Calculated properties

LiNaNb2O6 (Pmm2)
functional: GGA-PBEsol
calculated VBM–CBM gap: 1.82 eV

Co2Ir2Ni (Cm)
functional: HSE
calculated VBM–CBM gap: 0.00 eV

YAgSe2 (C2/m), -0.5% biaxial strain in the (010) plane
functional: HSE12
calculated VBM–CBM gap: 2.92 eV

ordered Hf0.25Zr0.75S2 (Pm)
functional: GW (G₀W₀@HSE06)
calculated VBM–CBM gap: 1.97 eV

PtRb2Te2 (Immm)
functional: HSE
calculated VBM–CBM gap: 1.70 eV

AgRuVZn (F-43m), cell parameters taken from VRuRhZn
functional: HSE
calculated VBM–CBM gap: 0.00 eV

O3PtSr (Imma), +2% (100) biaxial strain
functional: mBJ
calculated VBM–CBM gap: 0.76 eV

AgCuZn2 (Pmmn), cell parameters taken from PdCuZn2
functional: HSE
calculated VBM–CBM gap: 0.00 eV

MgHg3S2Te2 (Pm), +1.6% biaxial strain in the (001) plane
functional: HSE
calculated VBM–CBM gap: 0.50 eV

rutile GeO2, uniaxial strain ∥ [110]: +1.6%
functional: HSE
calculated VBM–CBM gap: 3.59 eV
expt.: unstrained GeO2 (rutile, P42/mnm): band gap = 4.68 eV

RhTeY (F-43m), -0.8% (111) biaxial strain
functional: HSE
calculated VBM–CBM gap: 0.90 eV

hexagonal B2Mg, +3% shear deformation between [1-100] and [11-20]
functional: HSE
calculated VBM–CBM gap: 0.00 eV
expt.: unstrained B2Mg (P6/mmm): band gap = 0 eV (a metal, no gap)

Hf2TiAl (P4/mmm)
functional: HSE
calculated VBM–CBM gap: 0.00 eV

Rb2Cd2F4BrCl (I4mm)
functional: PBE0
calculated VBM–CBM gap: 5.37 eV

AgGaHg2Te4 (I-42m)
functional: BEEF-vdW
calculated VBM–CBM gap: 0.00 eV

Mg2NbPb (C2/m)
functional: HSE
calculated VBM–CBM gap: 0.00 eV

NaSbSe3 (C2/m)
functional: HSE
calculated VBM–CBM gap: 1.83 eV

AlZr2 (I4/mcm)
functional: HISS+SOC
calculated VBM–CBM gap: 0.00 eV
expt.: AlZr2 (phase not stated): band gap = 0 eV (metallic, no gap)

Al2CuGaLa (I4mm), +3% (001) biaxial strain
functional: HSE
calculated VBM–CBM gap: 0.00 eV

TaMo3CN (Imm2)
functional: HSEsol+SOC
calculated VBM–CBM gap: 0.00 eV

ScCoC2 (P4/nmm)
functional: r2SCAN+rVV10
calculated VBM–CBM gap: 0.00 eV

Ta2O5 (Pmmn), +1.5% biaxial strain in the (001) plane
functional: DSH
calculated VBM–CBM gap: 4.46 eV
expt.: unstrained Ta2O5 (phase not stated): band gap = 3.9 eV

AgSr2 (Pnnm), under 4 GPa pressure
functional: DFT-LDA
calculated VBM–CBM gap: 0.00 eV

AlC2Hf4Si (P-6m2)
functional: r²SCAN
calculated VBM–CBM gap: 0.00 eV

Ta3Ti (C2/m)
functional: optB86b-vdW
calculated VBM–CBM gap: 0.00 eV

Pb3SSeTe (C2/m)
functional: B1WC
calculated VBM–CBM gap: 0.96 eV

CuMg2Sc (F-43m), cell parameters taken from Mg2ScPd
functional: r2SCAN+SOC
calculated VBM–CBM gap: 0.00 eV

Mg2PN3 (Cmc21), +1% biaxial strain in the (100) plane
functional: DD-RSH-CAM
calculated VBM–CBM gap: 5.95 eV
expt.: unstrained Mg2PN3 (Cmc21): band gap = 5.0 eV (powder, diffuse reflectance)

MnS4Se2W2 (P3m1)
functional: HSE
remark: not the ground state
calculated VBM–CBM gap: 0.00 eV

AuCuMg2 (P4/mmm), cell parameters taken from Mg2AuAg
functional: mBEEF
calculated VBM–CBM gap: 0.00 eV

InP, uniaxial strain ∥ [110]: +2.4%
functional: r2SCAN+D3(BJ)-ATM
calculated VBM–CBM gap: 0.95 eV
expt.: unstrained InP (F-43m): band gap = 1.3 eV (300 K)

ZrTiPt2Si2 (P-4m2), -3% biaxial strain in the (001) plane
functional: r²SCAN
calculated VBM–CBM gap: 1.11 eV